{"compound": "A15 Nb3Ir", "method": "r2SCAN", "lattice parameter along the a axis [Å]": 5.147, "calculated density [g cm⁻³]": 11.47, "mean nearest-neighbor separation [Å]": 2.649, "minimum first-shell coordination distance d_min of Ir [Å]": 2.877, "longest Ir bond length in the first coordination shell [Å]": 2.877, "experiment": "a = 5.135 Å (experimental value quoted from ICSD 640833), density 11.52 g/cm³"}
{"compound": "KYCu2O4", "space_group": "Amm2", "method": "TPSS", "remark": "doubtful", "net magnetization [μ_B/atom]": 0.05}
{"compound": "CsMoIn2F6", "space_group": "Fm-3m", "method": "MACE-MPA-0 (machine-learned potential)", "lowest optical phonon frequency at Γ (imaginary shown as negative) [cm⁻¹]": -115.4}
{"compound": "luzonite-type In0.25Ga0.75As", "system": "+2.4% biaxial strain parallel to (001)", "method": "PET-OMAD-S+D3(BJ) (machine-learned potential)", "E_strained − E_unstrained [meV atom⁻¹]": 7.066, "mean biaxial stress (tension positive) [GPa]": 1.976}
{"compound": "scheelite-type sodium perrhenate", "system": "+2.4% biaxial strain parallel to (001)", "method": "PBEsol", "lattice parameter along the a axis [Å]": 5.512, "lattice constant c [Å]": 11.32, "calculated density [g cm⁻³]": 5.273, "mean nearest-neighbor separation [Å]": 1.873, "minimum first-shell coordination distance d_min of O [Å]": 1.752, "longest O bond length in the first coordination shell [Å]": 1.752, "experiment": "unstrained NaReO4 (I41/a): density 5.39 g/cm³; unstrained NaReO4 (scheelite type, I41/a): a = 5.36, c = 11.72 Å"}
{"compound": "Janus SnSSe", "system": "uniaxial strain ε = +1.2% along [11-20]", "method": "HSE06", "calculated band gap [eV]": 1.35, "experiment": "SnSSe (alloy, P-3m1): band gap 1.59 eV (nanostructure, diffuse reflectance)"}
{"compound": "MgZn2O3", "space_group": "Cmc21", "system": "Cmc21 order with 56% unlike pairs", "method": "PBE", "calculated direct gap E_g,dir [eV]": 1.499, "experiment": "MgZn2O3 (alloy, P63mc): band gap 3.99 eV (film, optical transmission)"}
{"compound": "stannite CZTSe", "system": "+0.75% biaxial strain parallel to (100)", "method": "PET-OMat-S+D3(BJ) (machine-learned potential)", "cell volume per atom [Å^3/atom]": 23.0, "experiment": "unstrained Cu2ZnSnSe4 (I-42m): volume 22.93 Å³/atom (diffraction)"}
{"compound": "RuNiCu", "space_group": "I4mm", "method": "PET-MAD-S 1.6 (machine-learned potential)", "cell volume per atom [Å^3/atom]": 11.9}
{"compound": "MoSeTe", "space_group": "Pm", "system": "+1.5% [001] uniaxial strain, lateral dimensions fixed", "method": "HSE06@PBE", "calculated direct gap E_g,dir [eV]": 1.242}
{"compound": "ordered Sr0.5Ca0.5RuO3", "space_group": "I-42m", "system": "uniaxial strain ε = -1.5% along [100]", "method": "PBE", "cell volume per atom [Å^3/atom]": 12.0}
{"compound": "Sc4CN3", "space_group": "Pm-3m", "method": "TPSS", "ΔH_f [eV per atom]": -1.58}